Simulation summary

| Crystal | Symmetry | experiment | Functional | Volume per atom [Å³/atom] |
|---|---|---|---|---|
| cubic BaSnO3 | Pm-3m | volume 13.87 Å³/atom (diffraction) | PBEsol | 14.0 |
| Cs₂Ba₂₅Ti₂O₂₈ | P4mm | - | r2SCAN+rVV10 | 23.9 |
| Th₇Mo₂O₁₆ | I4/mmm | - | r2SCAN | 14.5 |
| Ag₂BeGeS₄ | Pc | - | HSE06 | 20.0 |
| Al2SnS4 | I422 | - | r2SCAN | 22.6 |
| trihafnium tetranitride | R3̄m | Hf3N4 (I-43d): volume 10.75 Å³/atom (diffraction) | r2SCAN | 12.0 |
| Ta₂MnCo₅B₂ | P4/mbm | - | r2SCAN | 10.9 |
| Na₃Li(C₂O₄)₂ | P1̄ | - | r2SCAN+rVV10 | 10.8 |
| LiVO₃·H₂O | P1 | - | r2SCAN+rVV10 | 9.5 |
| CsErS2 | P63/mmc | - | r2SCAN+rVV10 | 27.9 |
| AgInHfS₄ | P2/m | - | r2SCAN+rVV10 | 22.2 |
| MnNi₂InN | P3̄m1 | - | r2SCAN | 11.9 |
| Hg₄Cd₃₀Te | P3 | - | r2SCAN+rVV10 | 22.6 |
| LiBi₃O₅ | I23 | - | PBEsol | 14.7 |
| Ir₄Sb₅Te₃ | R3 | - | r2SCAN | 22.3 |
| Ca₂AgIO₆ | Pnnm | - | HSE06 | 14.1 |
| Ti₄Ni₃Pd₉ | Amm2 | - | r2SCAN | 14.0 |
| Zn2Al4Cr6Te15 | P31m | - | r2SCAN+rVV10 | 28.0 |
| Fe₂Pt₃Al | P3̄m1 | - | r2SCAN | 14.2 |
| ZnAl | R3̄m | - | r2SCAN | 15.2 |
| Bi₂MnO₄ | P4₂/mbc | - | r2SCAN+rVV10 | 16.3 |
| Al₂₈SiC₂₀ | R3̄ | - | SCAN | 11.7 |
| Zr5Sn3N | P63/mcm | - | r2SCAN | 19.9 |
| TiAs2O5 | P21/c | - | HSE06 | 21.3 |
| Mn₈Sb₁₆O₃₃ | Pm | - | r2SCAN+U | 16.2 |
| BaOsF₆ | R3̄ | - | r2SCAN | 14.3 |
| CdSiN₂ | Pna2₁ | - | r2SCAN+rVV10 | 11.8 |
| Tl₈HfMo₆O₂₄ | C2/m | - | r2SCAN | 17.8 |
| Ag₄Ir₄O₁₃ | F4̄3m | - | r2SCAN | 12.2 |
| CaAg₂O₄ | I4₁/a | - | r2SCAN | 12.7 |
| BiNb₃O₉ | P2₁/m | - | r2SCAN | 12.9 |
| KSrTiTaN4 | P4/nmm | - | r2SCAN | 15.7 |